| Compound | Symmetry | System | Functional | Result | lab value |
|---|---|---|---|---|---|
| Au4Cr | No. 12 | +3% (001) biaxial strain | PBEsol+SOC | D(E) averaged from about 0.4 eV below to about 0.4 eV above EF 0.502 states/eV per atom; largest single-site spin moment (m_max) 3.457 μ_B; max. abs. orbital moment on a single atom 0.025 μ_B | unstrained Au4Cr (Au4X structure, I4/m): ordered moment = 3.2 μB (for Cr, literature magnetic measurement) |
| NiNbTa | No. 129 | - | HISS | D(E) averaged from about 0.4 eV below to about 0.4 eV above EF 0.647 states/eV per atom | - |
| Zn2Au2YSr | No. 12 | - | PBEsol | D(E) averaged from about 0.4 eV below to about 0.4 eV above EF 0.646 states/eV per atom | - |
| Ti10PbSi | C2/m | - | r2SCAN | D(E) averaged from about 0.4 eV below to about 0.4 eV above EF 1.135 states/eV per atom | - |
| Ni2MgAsP | No. 42 | - | PBEsol | D(E) averaged from about 0.4 eV below to about 0.4 eV above EF 0.446 states/eV per atom; max. Γ phonon freq. (computed cell) 398.6 1/cm | - |
| TiIr | Cmmm | - | LDA | D(E) averaged from about 0.4 eV below to about 0.4 eV above EF 0.796 states/eV per atom | - |
| Bi6Ag3PtNi2 | No. 148 | - | HSE06 | D(E) averaged from about 0.4 eV below to about 0.4 eV above EF 0.306 states/eV per atom | - |
| Ga2AlMoSc2 | No. 12 | - | HSE06 | D(E) averaged from about 0.4 eV below to about 0.4 eV above EF 0.495 states/eV per atom; arithmetic mean of the Voigt and Reuss shear moduli 73.33 GPa; VRH Young's modulus 182.0 GPa; max. Γ phonon freq. (computed cell) 392.4 1/cm; ΔE_mix vs. R-3m Sc2MoAl3 and R-3m Sc2MoGa3 -6.719 meV atom⁻¹; ν (Hill average) 0.241 | - |
| CuYTe2O8 | No. 2 | in the unit cell of YCuW2O8 | AM05 | D(E) averaged from about 0.4 eV below to about 0.4 eV above EF 0.216 states/eV per atom | - |
| Hf2NbSe6 | R-3 | - | rVV10 | D(E) averaged from about 0.4 eV below to about 0.4 eV above EF 0.491 states/eV per atom | - |
| VHf3Co4 | No. 229 | - | TPSS | D(E) averaged from about 0.4 eV below to about 0.4 eV above EF 0.689 states/eV per atom; spin polarization near the Fermi level 67.36 %; largest single-site spin moment (m_max) 1.583 μ_B | - |
| Al6AsPS4 | C2/m | - | r2SCAN | D(E) averaged from about 0.4 eV below to about 0.4 eV above EF 0.263 states/eV per atom | - |
| Ga2Se3 | Pbcn | - | mBEEF | D(E) averaged from about 0.4 eV below to about 0.4 eV above EF 0.306 states/eV per atom | - |
| PtZr2Si2 | No. 71 | - | r2SCAN | D(E) averaged from about 0.4 eV below to about 0.4 eV above EF 0.513 states/eV per atom | - |
| CaPd2As4 | I4/mmm | - | rev-vdW-DF2 | D(E) averaged from about 0.4 eV below to about 0.4 eV above EF 0.391 states/eV per atom; max. Γ phonon freq. (computed cell) 269.4 1/cm | - |
| ordered Fe3Al0.5Ga0.5Si2 | No. 139 | under uniaxial strain of +3% in the [001] direction | rMGGAC | D(E) averaged from about 0.4 eV below to about 0.4 eV above EF 0.520 states/eV per atom | - |
| MoZrN2 | No. 149 | in the unit cell of TiMoN2 | r2SCAN | D(E) averaged from about 0.4 eV below to about 0.4 eV above EF 0.276 states/eV per atom | - |
| ordered TiTaSe0.75S0.25 | No. 107 | - | r2SCAN+D3(BJ) | D(E) averaged from about 0.4 eV below to about 0.4 eV above EF 0.533 states/eV per atom | - |
| Hg2ZnAu6Pt3 | No. 35 | +1% (100) biaxial strain | r2SCAN+SOC | D(E) averaged from about 0.4 eV below to about 0.4 eV above EF 0.323 states/eV per atom | - |
| Al3NiRu2 | No. 123 | - | HSE06 | D(E) averaged from about 0.4 eV below to about 0.4 eV above EF 0.347 states/eV per atom | - |
| rock-salt HfN | No. 225 | - | PBEsol+SOC | D(E) averaged from about 0.4 eV below to about 0.4 eV above EF 0.291 states/eV per atom | - |
| ordered SrNiSi2.5Ge0.5 | No. 38 | - | r2SCAN | D(E) averaged from about 0.4 eV below to about 0.4 eV above EF 0.297 states/eV per atom; max. Γ phonon freq. (computed cell) 346.0 1/cm; ΔE_mix vs. I4mm SrNiSi3 and I4mm SrNiGe3 1.544 meV atom⁻¹ | - |
| Al2Co3Mo | No. 123 | - | optPBE-vdW | D(E) averaged from about 0.4 eV below to about 0.4 eV above EF 0.611 states/eV per atom | - |
| MoS2 | R-3m | - | TM | D(E) averaged from about 0.4 eV below to about 0.4 eV above EF 0.460 states/eV per atom | - |
| OsRe7 | No. 187 | - | PBEsol | D(E) averaged from about 0.4 eV below to about 0.4 eV above EF 0.790 states/eV per atom; arithmetic mean of the Voigt and Reuss shear moduli 204.9 GPa; VRH Young's modulus 526.5 GPa; max. Γ phonon freq. (computed cell) 208.1 1/cm; ΔH_mix from the P63/mmc end members Re and Os -31.39 meV atom⁻¹; ν (Hill average) 0.285 | - |
| Mo3Nb6ZrHf2 | No. 65 | - | r2SCAN | D(E) averaged from about 0.4 eV below to about 0.4 eV above EF 1.118 states/eV per atom; arithmetic mean of the Voigt and Reuss shear moduli 41.00 GPa; VRH Young's modulus 113.3 GPa; max. Γ phonon freq. (computed cell) 225.4 1/cm; ΔE_mix vs. P4/mmm HfNb2Mo and P4/mmm ZrNb2Mo 0.753 meV atom⁻¹; ν (Hill average) 0.382 | - |
| ZrYSb | No. 139 | - | r2SCAN+rVV10 | D(E) averaged from about 0.4 eV below to about 0.4 eV above EF 0.878 states/eV per atom | - |
| NbHfN2 | No. 187 | 3/3 SL | HSE06 | D(E) averaged from about 0.4 eV below to about 0.4 eV above EF 0.236 states/eV per atom | - |
| ZnAu5 | No. 10 | - | PBEsol | D(E) averaged from about 0.4 eV below to about 0.4 eV above EF 0.284 states/eV per atom; max. Γ phonon freq. (computed cell) 168.1 1/cm | - |
| BiCu2Ag2Sb | No. 115 | - | r2SCAN-L | D(E) averaged from about 0.4 eV below to about 0.4 eV above EF 0.381 states/eV per atom; ΔE_mix vs. F-43m AgCuSb and F-43m AgCuBi -0.424 meV atom⁻¹ | - |
| PtNiMo2Ti8 | No. 139 | - | BEEF-vdW | D(E) averaged from about 0.4 eV below to about 0.4 eV above EF 1.352 states/eV per atom | - |
| W3TiS6Te2 | No. 156 | - | HSE06+D3(BJ) | D(E) averaged from about 0.4 eV below to about 0.4 eV above EF 0.114 states/eV per atom | - |